Compound	Space group	Case	Theory	Result	lab value
Ta5Mn	P4/mmm, tetragonal	-	MS-PBEl	density of states within about 0.2 eV of the Fermi energy 0.858 states/eV per atom	-
TaWCr2	Fm-3m, cubic	-	HSEsol	density of states within about 0.2 eV of the Fermi energy 0.532 states/eV per atom; avg. Fermi velocity v_F 5.831 10⁵ m/s	-
YZr2N3	I4/mmm, tetragonal	(001)-plane biaxial strain: +0.5%	r2SCAN	density of states within about 0.2 eV of the Fermi energy 0.264 states/eV per atom; strain-induced change in total energy 1.038 meV atom⁻¹; average in-plane normal stress (+ tensile, − compressive) 2.567 GPa	-
NiAuBi3	P21/m, monoclinic	+6.75% [010]/[001] shear strain	r2SCAN	density of states within about 0.2 eV of the Fermi energy 0.421 states/eV per atom; strain-induced change in total energy 3.437 meV atom⁻¹; shear stress 0.723 GPa	-
Ni2AuSn	Fm-3m, cubic	-	PBEsol	density of states within about 0.2 eV of the Fermi energy 0.528 states/eV per atom; avg. Fermi velocity v_F 6.685 10⁵ m/s; VRH shear modulus G 29.90 GPa; VRH-averaged elastic modulus E 84.83 GPa; elastic stiffness c11 181.1 GPa; elastic stiffness c12 169.6 GPa	-
RhP	P63/mmc, hexagonal	-	HSE06	density of states within about 0.2 eV of the Fermi energy 0.434 states/eV per atom; avg. Fermi velocity v_F 7.366 10⁵ m/s	-
TaRh5	Cmmm, orthorhombic	-	SG4	density of states within about 0.2 eV of the Fermi energy 0.812 states/eV per atom	-
TaNi3	Pmmn, orthorhombic	-	PBEsol	density of states within about 0.2 eV of the Fermi energy 0.617 states/eV per atom	-
MgRuAs	P4/nmm	-	PBEsol	density of states within about 0.2 eV of the Fermi energy 0.568 states/eV per atom; VRH shear modulus G 42.06 GPa; VRH-averaged elastic modulus E 111.9 GPa; elastic stiffness c11 197.6 GPa; elastic stiffness c12 83.72 GPa; elastic stiffness c13 62.84 GPa	-
TaTiSi2	Amm2, orthorhombic	-	r2SCAN+SOC	density of states within about 0.2 eV of the Fermi energy 0.525 states/eV per atom; avg. Fermi velocity v_F 4.059 10⁵ m/s	-
In3AlN3Sb	P3m1, trigonal	at the lattice parameters of In3AlN3As	PBEsol	density of states within about 0.2 eV of the Fermi energy 0.103 states/eV per atom	-
TiRu3	P63/mmc, hexagonal	-	MS0	density of states within about 0.2 eV of the Fermi energy 1.152 states/eV per atom	-
Sc2SbBi	P63/mmc, hexagonal	(0001)-plane biaxial strain: +1.5%	WC	density of states within about 0.2 eV of the Fermi energy 0.236 states/eV per atom	-
Heusler MnPd2In	-	-	PBEsol	density of states within about 0.2 eV of the Fermi energy 0.474 states/eV per atom; avg. Fermi velocity v_F 6.964 10⁵ m/s; spin polarization near the Fermi level -22.04 %; largest on-site spin moment 3.955 Bohr magnetons	ordered moment = 4.3 μB (powder, for Mn, neutron diffraction)
TiCo2ZnGe2	P-3m1, trigonal	-	r2SCAN	density of states within about 0.2 eV of the Fermi energy 0.648 states/eV per atom; direction-averaged ω_p 3.447 eV; basal-plane Drude plasma energy ħω_p 3.319 eV; c-axis Drude plasma frequency 3.690 eV; direction-averaged ρλ 14.22 10⁻¹⁶ Ω m²; resistivity–mean free path product in the basal plane 15.81 10⁻¹⁶ Ω m²	-
HfAg5	P4/mmm, tetragonal	(001) plane strained biaxially by +2%, remaining dimensions unchanged	PBEsol+SOC	density of states within about 0.2 eV of the Fermi energy 0.575 states/eV per atom	-
Ca2PtN2	I4/mmm, tetragonal	-	HSE06	density of states within about 0.2 eV of the Fermi energy 0.573 states/eV per atom	-
Ta2WIr	Fm-3m, cubic	-	r2SCAN+SOC	density of states within about 0.2 eV of the Fermi energy 0.618 states/eV per atom	-
Ir5Pt	Cmmm, orthorhombic	(001)-plane biaxial strain: -1%	HSE06	density of states within about 0.2 eV of the Fermi energy 0.799 states/eV per atom; strain-induced change in total energy 5.766 meV atom⁻¹; average in-plane normal stress (+ tensile, − compressive) -6.782 GPa	-
AlTiSiN	P63mc, hexagonal	-	MS2	density of states within about 0.2 eV of the Fermi energy 0.564 states/eV per atom	-
SnAuAgIn	I-4m2	-	r2SCAN-L	density of states within about 0.2 eV of the Fermi energy 0.379 states/eV per atom	-
ordered In0.25Al0.75	Cmmm, orthorhombic	-	PBEsol	density of states within about 0.2 eV of the Fermi energy 0.424 states/eV per atom; direction-averaged ω_p 11.63 eV; direction-averaged ρλ 5.627 10⁻¹⁶ Ω m²	-
Sc2AsTe	R3m, rhombohedral	-	PBEsol+SOC	density of states within about 0.2 eV of the Fermi energy 0.569 states/eV per atom; avg. Fermi velocity v_F 3.264 10⁵ m/s	-
BaMgAu	P-6m2	-	revTPSS	density of states within about 0.2 eV of the Fermi energy 0.653 states/eV per atom; avg. Fermi velocity v_F 5.007 10⁵ m/s	-
Li4ZnCuAl2	Cmmm, orthorhombic	-	LDA	density of states within about 0.2 eV of the Fermi energy 0.307 states/eV per atom	-
MgAgSe2O6	C2/m, monoclinic	under uniaxial strain of -1.2% in the [100] direction	PBEsol	density of states within about 0.2 eV of the Fermi energy 0.242 states/eV per atom; strain-induced change in total energy 0.187 meV atom⁻¹; longitudinal stress in uniaxial tension (+) or compression (−) -0.314 GPa	-
C49 HfGe2	-	-	LDA	density of states within about 0.2 eV of the Fermi energy 0.264 states/eV per atom	-
AlTe	Fm-3m, cubic	-	HSE06+D3(BJ)	density of states within about 0.2 eV of the Fermi energy 0.386 states/eV per atom; avg. Fermi velocity v_F 11.14 10⁵ m/s	-
ordered TiW0.5Mo0.5C2	P2/m, monoclinic	-	PBEsol	density of states within about 0.2 eV of the Fermi energy 0.311 states/eV per atom; VRH shear modulus G 225.3 GPa; VRH-averaged elastic modulus E 548.5 GPa; Voigt-Reuss-Hill Poisson ratio ν_VRH 0.217; aggregate compressional wave velocity V_P 8.415 km/s; polycrystalline transverse sound velocity 5.059 km/s	-
Ca2SbPtN2	Pmmm, orthorhombic	-	LDA	density of states within about 0.2 eV of the Fermi energy 0.331 states/eV per atom	-
SnSTe	C2/m	+1.6% biaxial strain in the (100) plane, other dimensions held	r2SCAN	density of states within about 0.2 eV of the Fermi energy 0.149 states/eV per atom	-
WNbC2	Amm2, orthorhombic	at the lattice parameters of WMoC2	SCAN	density of states within about 0.2 eV of the Fermi energy 0.561 states/eV per atom	-